Compound	Space group	System	lab value	Theory	Remark	Result
Si3CO8	P1	-	-	r2SCAN	doubtful	hole mass (harmonic mean over directions) 5.422 m_e
LiMgPdSn-type MnFeCoSi	-	-	-	RPA@PBEsol	doubtful: it includes the strain energy of another functional's geometry	formation energy -0.29 eV per atom
La₂AuAl₇	#99	-	-	vdW-DF-C09	doubtful: the average over energy may be far from the value at the Fermi level itself, and can even change the other way	density of states within about 0.2 eV of the Fermi level 0.399 states/eV per atom
LiZn2GaPb	I-4m2	on the lattice of LiZn2GaAl	-	PBEsol	-	calculated band gap 0.00 eV
Al₃BN₄	#215	at a pressure of 6 GPa	-	HSE06	-	calculated smallest direct gap 4.667 eV
Zn2SeTe	R3m	-	-	PBEsol	-	lowest optical phonon at the zone centre (negative if imaginary) 35.50 cm⁻¹
Mg2Sr	I41/amd	-	Mg2Sr (P63/mmc): volume = 31.40 Å³/atom (diffraction)	PET-OMat-S (machine-learned potential)	-	volume 31.2 Å³ per atom
GaBP2	R3m	+3% biaxial strain in the (0001) plane	-	optPBE-vdW	-	volume 17.1 Å³ per atom
baddeleyite-type HfO₂	-	[001]–[010] shear strain: +1.12%	unstrained HfO2 (monoclinic, P21/c): smallest direct gap = 5.61 eV (powder, 300 K, diffuse reflectance)	r2SCAN	-	calculated smallest direct gap 4.668 eV
Sc₂SnP	#63	keeping the Sc₂GaP lattice	-	r2SCAN	without LO-TO splitting	highest zone-center phonon 406 cm⁻¹
Ba₂OsBiO₆	#148	-	-	HISS	not the ground state	calculated band gap 2.80 eV
MgSnPSb	#24	-	-	M06-HF	-	calculated band gap 4.78 eV
NaSrScF₆	#149	-	-	PET-MAD-S 1.6 (machine-learned potential)	without LO-TO splitting	highest zone-center phonon 509 cm⁻¹
Mg₂CdIr₉	#44	-	-	PBEsol	-	density of states within about 0.4 eV of the Fermi level 0.600 states/eV per atom; shear modulus (Hill average) 132.7 GPa; Young's modulus (Hill average) 343.4 GPa; highest zone-centre vibration of the computed cell 361.7 cm⁻¹; energy of mixing from MgIr3 and CdIr3 in the Imm2 structure -6.019 meV/atom; Poisson's ratio (Hill average) 0.293
ZnFeSb	#129	keeping the CuFeSb lattice	-	r2SCAN	-	mean distance to the nearest neighbour 2.643 Å; mean distance from the Zn site to its 9 nearest neighbours 2.682 Å
Tl2HSI	P4mm	-	-	r2SCAN	-	hole mass (harmonic mean over directions) 0.442 m_e
NaTlFe₂S₄	#5	-	-	r2SCAN	doubtful: it relaxed to a cell whose proportions differ from the given one's by over 8%	formation energy -0.74 eV per atom
Nb₃C₂	#127	keeping the Nb₃B₂ lattice	-	HSE06	-	density of states within about 0.2 eV of the Fermi level 0.397 states/eV per atom
RbAgAu₂Se₂	#12	-	-	PBEsol	-	lowest optical phonon at the zone centre (negative if imaginary) 39.69 cm⁻¹; mean electronic relative permittivity 6.729; long-wavelength refractive index (mean over directions) 2.594
Ga₃As₂Sb	#157	-	-	PBEsol	-	volume 24.6 Å³ per atom
Zr₆ZnP₂	#189	-	-	PBEsol	-	elastic constant C33 193.4 GPa; elastic constant C44 81.25 GPa; Poisson's ratio (Hill average) 0.286; longitudinal speed of sound in a polycrystal 5.778 km/s; transverse speed of sound in a polycrystal 3.164 km/s; elastic Debye temperature 396.4 K
Mg₄Cu₃Ga	#123	keeping the Mg₄Au₃Ga lattice	-	rev-vdW-DF2	doubtful	density of states within about 0.2 eV of the Fermi level 0.334 states/eV per atom
Ba₄Hg	#87	-	-	PET-OMat-S (machine-learned potential)	-	bulk modulus 11 GPa
SrClBr	#166	-	-	PBEsol	-	lowest optical phonon at the zone centre (negative if imaginary) 59.33 cm⁻¹; mean electronic relative permittivity 3.222; long-wavelength refractive index (mean over directions) 1.795; birefringence (extraordinary less ordinary index) 0.001
tetragonal rutile VO₂	-	at a pressure of 4.5 GPa	-	TASK	-	magnetic moment 0.33 μB per atom
Hf4N	Cmmm	on the lattice of Ti4N	-	PBEsol	without LO-TO splitting	highest zone-center phonon 733 cm⁻¹
Ag₃C₃N₃TeS₂	#8	-	-	LAK	-	electron effective mass 0.52 electron masses
CsRbAu2F8	Imm2	-	-	SG4	-	volume 19.0 Å³ per atom
AlGa₃S₄Te₂	#8	-	-	r2SCAN	-	density 3.959 g/cm³; mean distance to the nearest neighbour 2.346 Å; lattice constant a 12.44 Å; lattice constant b 7.139 Å; lattice constant c 7.124 Å; β of the conventional cell 124.7 °
YNiHgGe₂	#119	(001) plane strained biaxially by +2.25%, remaining dimensions unchanged	-	HSE06	-	lowest optical phonon at the zone centre (negative if imaginary) 12.37 cm⁻¹
NaLi2AgI4	I-42m	-4.5% uniaxial strain along [110], other dimensions held	-	r2SCAN	-	energy relative to the unstrained cell 5.330 meV/atom; uniaxial stress, positive in tension -1.076 GPa
Cd3In2GaP3Se3	Cm	-	-	mTASK	-	calculated smallest direct gap 1.866 eV